Computed values

Compound	Symmetry	Case	Functional	Mean atomic volume [Å³/atom]	experimental value
Pb3SiGe4	P-43m	-	PBEsol	28.6	-
trigonal Al₃AsNP	P3m1	-	LDA	17.3	-
rhombohedral Al₃As₃Ga₂P₂	R3m	-	revPBE	23.2	-
Ba2HfZrO6	P4/mmm	-	PBEsol	14.5	-
CsCl-type LaHg	Pm-3m	-	PET-OMAD-S (machine-learned potential)	28.2	volume = 28.25 Å³/atom (diffraction)
trigonal CoCu₂Pd₃Sn₆	P3̄m1	-	r2SCAN	19.0	-
Ga7AlP2As6	R3	-	PBEsol	20.2	-
LuAuGe	P63mc	-1% uniaxial strain along [0001]	PBEsol	19.5	unstrained LuAuGe (P63mc): volume = 19.68 Å³/atom (diffraction)
orthorhombic AlAs₃GaIn	Imm2	-1% [010] uniaxial strain	PET-OMat-S (machine-learned potential)	25.4	-
indium nitride (InN)	-	+1% biaxial strain parallel to (0001)	GFN1-xTB (tight binding)	17.6	unstrained InN (P63mc): volume = 15.39 Å³/atom (diffraction)
orthorhombic tin (Sn)	Imma	-	PBEsol	26.7	Sn (I41/amd): volume = 27.05 Å³/atom (diffraction)
beta-zirconium	-	-	PET-OMAD-S (machine-learned potential)	21.8	volume = 23.72 Å³/atom (diffraction)
orthorhombic Ge₃NaP₃	Pmc2₁	-	PBE	23.6	volume = 22.51 Å³/atom (93 K, diffraction)
cubic perovskite potassium chromium trifluoride	-	at 2 GPa	PBEsol	13.7	KCrF3 (I4/mcm) at ambient pressure: volume = 14.69 Å³/atom (diffraction)
tetragonal InNaO	P4/mmm	-	PBEsol	16.5	-
trigonal C₄Hf₃Nb₃	P3m1	-	MACE-MPA-0 (machine-learned potential)	14.3	-